Computed values

When Ti3N4 (I-43d) is measured, the bulk modulus is 290 GPa (X-ray P-V equation of state in a diamond anvil cell). PET-OMat-S (machine-learned potential) predicts that Th3P4-type titanium(IV) nitride has an incompressibility of 147 GPa.